{"formula": "NiCu(1 1 0) surface", "sg": "C2/m", "case": "4.8 Å film", "xc": "PBE", "magnetic moment [μB per atom]": 0.22}
{"formula": "Sc4Al3Ru", "sg": "Im-3m", "xc": "r2SCAN", "Voigt–Reuss–Hill shear modulus [GPa]": 62.65, "Young's modulus (Voigt–Reuss–Hill average) [GPa]": 155.4, "energy relative to the composition-weighted average of ScRu and ScAl in their Pm-3m forms [meV/atom]": -40.12, "Poisson's ratio (Hill)": 0.240, "longitudinal wave speed cL in a polycrystal [km/s]": 6.706, "transverse elastic wave velocity in the polycrystal [km/s]": 3.921}
{"formula": "RuIr(1 1 0) surface", "sg": "P4/mmm", "case": "5.7 Å film", "xc": "PBEsol", "average nearest-neighbour interatomic distance [Å]": 2.622, "slab thickness d between the centres of the outermost atoms [Å]": 3.648, "minimum nearest-neighbour distance [Å]": 2.616}
{"formula": "2H-WSe2", "sg": "P63/mmc", "case": "In substituting for W, 1 in 8", "xc": "PBEsol+U", "remark": "doubtful", "net μ_spin per cell [μB]": 0.158, "maximum spin magnetic moment on a single atom [μB]": 0.013}
{"formula": "ordered Zr0.5Ti0.5O2", "sg": "I-4m2", "case": "point defect V_Zr (q = 0), under -1% of biaxial strain in the (001) plane, 30-atom cell", "xc": "PBEsol", "average outward movement of the atoms coordinating the defect site [Å]": 0.162, "largest displacement of a host atom [Å]": 0.524}
{"formula": "ordered Cs0.5Rb0.5W2O6", "sg": "F-43m", "xc": "PBEsol", "volumetric mass density [g/cm3]": 6.892, "average nearest-neighbour interatomic distance [Å]": 2.077, "cell length a [Å]": 10.34, "mean separation ⟨d⟩ between cesium and its 6 closest neighbors [Å]": 3.257, "mean separation ⟨d⟩ between rubidium and its 6 closest neighbors [Å]": 3.248}
{"formula": "ordered Hf0.5Zr0.5SiO4", "sg": "I-4m2", "case": "point defect V_Si (q = 0) (site 1 of 2), 36-atom cell, from the pure elements", "xc": "PBEsol", "E_form [eV]": 15.32}
{"formula": "La2Pt3Pd3", "sg": "P-4m2", "case": "point defect N_i (q = 0), 32-atom cell", "xc": "LDA", "remark": "doubtful: the average over energy may be far from the value at the Fermi level itself, and can even change the other way", "DOS within ~0.4 eV of EF [states/eV per atom]": 0.329}
{"formula": "ordered NbAs0.5P0.5(0 1 0) surface", "sg": "Pc", "case": "4.8 Å film", "xc": "PBE", "remark": "doubtful: it includes the strain energy of another functional's geometry", "surface energy per unit area [J m⁻²]": 1.63}
{"formula": "SnSi5C6", "sg": "R3", "xc": "PBE", "cell length a [Å]": 5.497, "unit-cell parameter c [Å]": 15.62}
{"formula": "Pb2ZrTiO6", "sg": "P4mm", "case": "neutral Ti interstitial, 30-atom cell, from the pure elements", "xc": "PBE", "E_form [eV]": 2.14}
{"formula": "NbW2C2N", "sg": "P3m1", "case": "neutral N interstitial, 24-atom cell, from the pure elements", "xc": "SevenNet-l3i5 (machine-learned potential)", "E_form [eV]": 2.17}
{"formula": "NbMoS4", "sg": "P-6m2", "case": "neutral Nb-on-Mo antisite, 24-atom cell", "xc": "LDA", "remark": "doubtful", "DOS within ~0.4 eV of EF [states/eV per atom]": 0.483}
{"formula": "PbGe2Si3C6", "sg": "P31m", "xc": "PBEsol", "average high-frequency dielectric constant": 8.553, "mean long-wavelength refractive index": 2.925}
{"formula": "Ru3Co", "sg": "Imm2", "xc": "PBEsol", "DOS within ~0.2 eV of EF [states/eV per atom]": 1.032, "mean Fermi speed [10⁵ m/s]": 3.971, "spin polarization ratio near the Fermi energy [%]": 4.74, "maximum spin magnetic moment on a single atom [μB]": 0.701}
{"formula": "AuCuSn2", "case": "(010) film, about 11 Å thick ({0001} on the underlying hexagonal axes), with Si for the outermost Sn", "xc": "PBEsol", "DOS within ~0.2 eV of EF [states/eV per atom]": 0.477}
{"formula": "Ti2N2FBr", "sg": "Pmm2", "xc": "GLLB-SC", "calculated bandgap energy [eV]": 1.69}
{"formula": "cubic BaSnO3", "sg": "Pm-3m", "case": "V substituting for Sn, 25% V", "xc": "RPBE", "calculated maximum gap around the Fermi energy [eV]": 1.680, "calculated E_LUMO − E_HOMO [eV]": 0.000, "observed": "undoped BaSnO3 (cubic perovskite, Pm-3m): band gap 2.99 eV (single crystal, 297 K, indirect, optical transmission)"}
{"formula": "ordered NiGe0.5Si0.5(0 1 0) surface", "sg": "P21/m", "case": "5.1 Å film", "xc": "PBE", "average nearest-neighbour interatomic distance [Å]": 2.282, "slab thickness d between the centres of the outermost atoms [Å]": 3.441, "minimum nearest-neighbour distance [Å]": 2.253}
{"formula": "β-GaS", "sg": "P63/mmc", "case": "2D sheet, 4 layers", "xc": "HSE06@PBE", "calculated bandgap energy [eV]": 2.51, "observed": "GaS (beta-GaS, hexagonal layered, P63/mmc): band gap 2.44 eV (few layers, 10.3 nm, spectroscopic imaging ellipsometry)"}
{"formula": "NbWSi4", "sg": "Cmmm", "case": "neutral Nb-on-W antisite, 36-atom cell", "xc": "PBEsol", "average outward movement of the atoms coordinating the defect site [Å]": 0.017, "largest displacement of a host atom [Å]": 0.020}
{"formula": "ordered Sc0.6Ga0.2In0.2N", "sg": "Fmm2", "xc": "PBEsol", "remark": "doubtful", "harmonic average of the effective mass of holes over crystal directions [mₑ]": 0.323}
{"formula": "bcc Fe(0 0 1) surface", "sg": "Im-3m", "case": "17.0 Å film", "xc": "r2SCAN", "DOS within ~0.2 eV of EF [states/eV per atom]": 0.661, "spin polarization ratio near the Fermi energy [%]": -60.87, "maximum spin magnetic moment on a single atom [μB]": 3.200}
{"formula": "CNH6F", "sg": "R3m", "case": "2D sheet, 1 layer", "xc": "PBE+D3(BJ)", "remark": "doubtful", "electron affinity [eV]": 2.94}
{"formula": "Na2CoAlO4", "sg": "C2/m", "xc": "PBE", "cell volume per atom [Å³ per atom]": 9.7}
{"formula": "α-Ti2O3", "xc": "RPBE", "remark": "doubtful", "DOS within ~0.4 eV of EF [states/eV per atom]": 0.501}
{"formula": "BiRuO3", "sg": "R3c", "xc": "PBEsol", "cell volume per atom [Å³ per atom]": 11.8}
{"formula": "Nb3VC2N2", "sg": "P3m1", "case": "point defect Cl_C (next to 3 Nb and 3 V), 12.5% Cl", "xc": "PBE", "DOS within ~0.4 eV of EF [states/eV per atom]": 0.416}
{"formula": "Ge2Bi2Te5", "sg": "Cm", "xc": "WC", "remark": "doubtful: the gap is so narrow that the bands may be inverted", "me* [mₑ]": 0.15}
{"formula": "AlBAs2", "sg": "P-4m2", "case": "point defect V_B (q = 0), 32-atom cell", "xc": "PBE", "average outward movement of the atoms coordinating the defect site [Å]": 0.021, "largest displacement of a host atom [Å]": 0.155}
{"formula": "InGaAlN3", "sg": "P3m1", "case": "point defect C_N (next to 1 Ga and 3 In), 1 in 18", "xc": "PBEsol", "cell length a [Å]": 3.262, "unit-cell parameter c [Å]": 16.20, "doped-site bond distance d_avg, averaged over the 4 nearest neighbours [Å]": 2.067, "volume change per atom [%]": 0.412}
{"formula": "PbSi5C6", "sg": "P3m1", "case": "point defect Al_Si (site 3 of 5), 1 in 15", "xc": "revPBE", "remark": "doubtful", "net μ_spin per cell [μB]": 0.269, "maximum spin magnetic moment on a single atom [μB]": 0.026}